First-principles data

rVV10 gives hexagonal VZrS2Se2 (No. 187) (constrained to the MoVS2Se2 lattice) a density of electronic states g(E) within roughly 0.2 eV on either side of the Fermi level of 0.638 states/eV per atom, a spin polarization near the Fermi level of -28.56 % and a maximum local spin moment of 0.756 μ_B.

HSE06 gives LaIrAl6 (P4/mmm) a density of electronic states g(E) within roughly 0.2 eV on either side of the Fermi level of 0.261 states/eV per atom.

r2SCAN predicts that rhombohedral SmCsO2 (No. 166) has a density of electronic states g(E) within roughly 0.2 eV on either side of the Fermi level of 1.321 states/eV per atom, an average Fermi velocity of 0.261 10⁵ m/s, a spin polarization near the Fermi level of 100 % and a maximum local spin moment of 4.885 μ_B.

TM gives cubic GaNiPtLi (No. 216) a density of electronic states g(E) within roughly 0.2 eV on either side of the Fermi level of 0.449 states/eV per atom and an average Fermi velocity of 5.201 10⁵ m/s.

r²SCAN+D3(BJ) gives hexagonal TaMoS2Se2 (No. 187) (-1.6% isotropic strain within the (0001) plane) a density of electronic states g(E) within roughly 0.2 eV on either side of the Fermi level of 0.458 states/eV per atom.

PBEsol predicts that tetragonal AuAg3Co3Rh (No. 115) has a density of electronic states g(E) within roughly 0.2 eV on either side of the Fermi level of 1.139 states/eV per atom, a spin polarization near the Fermi level of -69.12 % and a maximum local spin moment of 1.847 μ_B.

PBEsol gives monoclinic Sn2InAu6 (No. 12) a density of electronic states g(E) within roughly 0.2 eV on either side of the Fermi level of 0.353 states/eV per atom.

PBEsol predicts that Cu3TeO3F3 (R3) has a density of electronic states g(E) within roughly 0.2 eV on either side of the Fermi level of 0.539 states/eV per atom, a spin polarization near the Fermi level of -78.33 % and a maximum local spin moment of 0.575 μ_B.

HSE06 predicts that BaLiSi (P63/mmc) (on the lattice of BaZnSi) has a density of electronic states g(E) within roughly 0.2 eV on either side of the Fermi level of 0.556 states/eV per atom.

rVV10 predicts that tetragonal SnCu5Mg (No. 123) has a density of electronic states g(E) within roughly 0.2 eV on either side of the Fermi level of 0.336 states/eV per atom.

r²SCAN+rVV10 gives Hf2S3Te (P3m1) a density of electronic states g(E) within roughly 0.2 eV on either side of the Fermi level of 0.202 states/eV per atom.

SCAN gives B20 AlPt (uniaxial strain ε = -2.4% along [001]) a density of electronic states g(E) within roughly 0.2 eV on either side of the Fermi level of 0.180 states/eV per atom.

WC predicts that rhombohedral ZnNi2AuSc4 (No. 166) has a density of electronic states g(E) within roughly 0.2 eV on either side of the Fermi level of 0.779 states/eV per atom.

TM gives tetragonal Pb3NiBa (No. 107) (constrained to the BaNiSn3 lattice) a density of electronic states g(E) within roughly 0.2 eV on either side of the Fermi level of 0.348 states/eV per atom.

N12 predicts that tetragonal Al3Ni2 (No. 139) (uniaxial strain ε = +2.4% along [100]) has a density of electronic states g(E) within roughly 0.2 eV on either side of the Fermi level of 0.252 states/eV per atom, a strain energy Es of 2.813 meV atom⁻¹ and a uniaxial stress (+ tensile, − compressive) of 3.392 GPa.

HSE06 gives cubic CdLa3O (No. 221) a density of electronic states g(E) within roughly 0.2 eV on either side of the Fermi level of 0.467 states/eV per atom.

PBEsol+SOC gives Hf4Si2GeZn (P-6m2) a density of electronic states g(E) within roughly 0.2 eV on either side of the Fermi level of 0.523 states/eV per atom.

PBEsol gives monoclinic Ni2VGe (No. 11) a density of electronic states g(E) within roughly 0.2 eV on either side of the Fermi level of 0.796 states/eV per atom.

HSE06 predicts that trigonal Nb3RuC2N2 (No. 156) (constrained to the TaNb3C2N2 lattice) has a density of electronic states g(E) within roughly 0.2 eV on either side of the Fermi level of 0.321 states/eV per atom.

WC predicts that trigonal Ni3Pt2Si4 (No. 156) has a density of electronic states g(E) within roughly 0.2 eV on either side of the Fermi level of 0.482 states/eV per atom.

PBEsol gives Pd3Cu3Au2 (Cmmm) (+2% biaxial strain in the (001) plane) a density of electronic states g(E) within roughly 0.2 eV on either side of the Fermi level of 0.455 states/eV per atom, a strain energy Es of 4.764 meV atom⁻¹ and an avg. in-plane stress (+ = tension) of 2.396 GPa.

r2SCAN predicts that Ta4B3P (R-3m) has a density of electronic states g(E) within roughly 0.2 eV on either side of the Fermi level of 0.207 states/eV per atom.

WC predicts that hexagonal Ti2HfC2 (No. 194) has a density of electronic states g(E) within roughly 0.2 eV on either side of the Fermi level of 0.416 states/eV per atom.

SCAN+rVV10 predicts that tetragonal PdPt2Ni2Ru (No. 123) (+1% isotropic strain within the (001) plane) has a density of electronic states g(E) within roughly 0.2 eV on either side of the Fermi level of 1.043 states/eV per atom, a spin polarization near the Fermi level of -47.51 % and a maximum local spin moment of 0.911 μ_B.

rev-vdW-DF2+U predicts that Cs2CrClBr5 (I4mm) has a density of electronic states g(E) within roughly 0.2 eV on either side of the Fermi level of 1.219 states/eV per atom, a spin polarization near the Fermi level of 17.45 % and a maximum local spin moment of 3.127 μ_B.

rev-vdW-DF2 gives trigonal MnN2Se2 (No. 164) (+3% isotropic strain within the (0001) plane) a density of electronic states g(E) within roughly 0.2 eV on either side of the Fermi level of 0.243 states/eV per atom, a spin polarization near the Fermi level of -48.38 %, a maximum local spin moment of 2.909 μ_B, a strain energy Es of 4.883 meV atom⁻¹ and an avg. in-plane stress (+ = tension) of 1.270 GPa.

r2SCAN predicts that CeYAg4In2 (P4/mmm) (remark: doubtful) has a density of electronic states g(E) within roughly 0.2 eV on either side of the Fermi level of 0.815 states/eV per atom and a maximum local spin moment of 0.867 μ_B.

Experimentally, unstrained Cu2DySi2 (I4/mmm) has an ordered moment of 8.2 μB (for Dy, neutron powder diffraction). PBEsol predicts that tetragonal Cu2DySi2 (No. 139) (uniaxial strain ε = +2% along [001]) (remark: doubtful: the run may have ended in a false, metastable or unconverged electronic or spin state) has a density of electronic states g(E) within roughly 0.2 eV on either side of the Fermi level of 1.865 states/eV per atom, a spin polarization near the Fermi level of -86.36 %, a maximum local spin moment of 4.671 μ_B and a strain energy Es of 17.25 meV atom⁻¹.

r2SCAN predicts that Zr7In (Cmmm) (at 3 GPa) has a density of electronic states g(E) within roughly 0.2 eV on either side of the Fermi level of 1.109 states/eV per atom.

HSE06 predicts that tetragonal CdAgY2 (No. 123) (+3.6% isotropic strain within the (001) plane) has a density of electronic states g(E) within roughly 0.2 eV on either side of the Fermi level of 0.538 states/eV per atom and an average Fermi velocity of 6.272 10⁵ m/s.

GAM predicts that VHg5Ag2 (I4/mmm) has a density of electronic states g(E) within roughly 0.2 eV on either side of the Fermi level of 0.436 states/eV per atom, a spin polarization near the Fermi level of 16.68 % and a maximum local spin moment of 2.755 μ_B.

optB88-vdW predicts that tetragonal Li3Ag5 (No. 123) (+0.5% isotropic strain within the (110) plane) has a density of electronic states g(E) within roughly 0.2 eV on either side of the Fermi level of 0.352 states/eV per atom.